First-principles data

Calculations on MgHg4S5 (space group I-4m2, no. 119) with PBEsol yield a density of 6.621 g/cm³, a mean distance to the nearest neighbour of 2.515 Å, a lattice constant a of 4.140 Å, a lattice constant c of 28.88 Å and a mean distance from the Mg site to its 4 nearest neighbours of 2.452 Å. Measurements on YSn3 (Pm-3m) find a = 4.667 Å (experimental value quoted from Kawashima et al.). With r²SCAN, we obtain for cubic YSn3 a density of 7.130 g/cm³, a mean distance to the nearest neighbour of 3.321 Å, a lattice constant a of 4.697 Å and a mean distance from the Sn site to its 12 nearest neighbours of 3.321 Å.